DFT results

With DFT-PBEsol, we obtain for thallium at the gallium position (TlGa) (4-fold site) in Sr₂Ni₄Ga₃Sn in C222 (on 1 of 9 sublattice sites) an a-axis length of 6.086 angstrom, a lattice constant b of 6.129 angstrom, a lattice parameter c of 9.778 angstrom, a ⟨d⟩ from the doped site to its 4 NNs of 2.680 angstrom and an atomic volume change ΔΩ/Ω_0 of 1.681 %.

Calculations on tellurium at the sulfur position (TeS) (site 4 of 4) in In₃GaSe₂S₂ in P3m1 (on 1 of 12 sublattice sites) with RS-DDH yield a calculated largest gap near E_F of 1.488 eV and a calculated E_gap (HOMO-LUMO) of 1.488 eV.

With hybrid DFT (HSE06), we obtain for silicon at the tin position (SiSn) in Cu3Au-type Pt₃Sn (12.5% Si doping) a DOS within ~0.4 eV of E_F of 0.249 states/eV per atom.

With MACE-MPA-0 (machine-learned potential), we obtain for BeO₂ in Pa3̄ a cell volume per atom of 7.2 Å³/atom.

Calculations on a slab cut parallel to the (101) plane of Ti₃Ir₂Pt (thickness ≈ 11 Å, indexed as {301} in the underlying tetragonal cell, Co substituted for the outermost Ir) with vdW-DF2 yield a DOS within ~0.2 eV of E_F of 0.912 states/eV per atom, a spin polarisation in the vicinity of the Fermi level of 2.98 % and a highest spin moment of any atom of 0.367 μ_B.

With r2SCAN+SOC, we obtain for a free-standing 2D crystal of PtPdSe₄ in C2/m (1 ML) an EA of 4.92 eV.

Calculations on the (110) PbSe₂ surface in Pa3̄ (5.1 Å slab) with hybrid DFT (HSE06) (remark: doubtful: it includes the strain energy of another functional's geometry) yield an E_surf of 0.19 J/m².

With hybrid DFT (HSE06), we obtain for carbon at the nitrogen position (CN) in Ca₂BeN₂ in I4/mmm (on 1 of 10 sublattice sites) a calculated largest gap near E_F of 1.050 eV, a calculated E_gap (HOMO-LUMO) of 0.000 eV, a total spin moment per cell of 1 μ_B and a highest spin moment of any atom of 0.347 μ_B.

With HISS, we obtain for a slab cut parallel to the (001) plane of Ni₂PtF₈ (slab thickness of about 8 Å, indexed in the ordered cell, F atoms nearest the surface replaced with H) a magnetic moment of 0.36 μ_B/atom.

Calculations on Al₅B₂₀C₂N₂₃ in P1 (dopants on nearby sites) with hybrid DFT (HSE06) (remark: doubtful: it includes the strain energy of another functional's geometry) yield an E(pair) − E(isolated defects) of -2.424 eV.

With DFT (r2SCAN), we obtain for a slab cut parallel to the (101̄0) plane of IrPt₂ (~12 Å thick ({211} of the parent cubic lattice), outermost Pt replaced by Ni) a calculated VBM–CBM gap of 0.00 eV.

Calculations on Ta₂PtNiCu₂Al₂ in P4̄m2 with HSEsol yield a DOS within ~0.4 eV of E_F of 0.290 states/eV per atom.

Calculations on CoNi₂ in C2/c with DFT (r2SCAN) yield an a-axis length of 4.231 angstrom, a lattice constant b of 7.467 angstrom, a lattice parameter c of 4.219 angstrom, a calculated density of 9.227 g/cc, a mean NN distance of 2.445 angstrom and a lattice parameter β (conventional cell) of 107.8 deg.

With DFT (LDA), we obtain for Cr₃Au₅ in Cmmm (remark: not the ground state) a magnetic moment of 1.50 μ_B/atom.

Calculations on fergusonite LaNbO₄ in C2/c with DFT-PBEsol yield an a-axis length of 7.252 angstrom, a lattice constant b of 11.42 angstrom and a lattice parameter c of 5.153 angstrom. When it is measured, a = 7.358, b = 11.538, c = 5.213 Å (single crystal, single-crystal X-ray diffraction, on the paper's own axes).

With AM05, we obtain for the (010) Cs₂In₂As₂O surface in C2/m (8.7 Å slab) (remark: doubtful: it includes the strain energy of another functional's geometry) an E_surf of 0.45 J/m².